According to PBE, SnGeO4 [Pmn21] has a m_e* of 0.18 m_0.

At the LDA level, rock-salt HfN shows a density of states within about 0.2 eV of the Fermi energy of 0.293 states/eV per atom, a Fermi-surface average of v_F of 11.24 10⁵ m/s, a G_H of 180.6 GPa, a VRH Young's modulus of 453.7 GPa, an elastic stiffness coefficient c11 of 694.7 GPa and an elastic stiffness coefficient c12 of 116.9 GPa. As measured, HfN (Fm-3m) has a shear modulus of 202 GPa (cubic), a Young's modulus of 464 GPa (NaCl type), a C11 of 679 GPa (295 K, neutron scattering) and a C12 of 119 GPa (rock salt).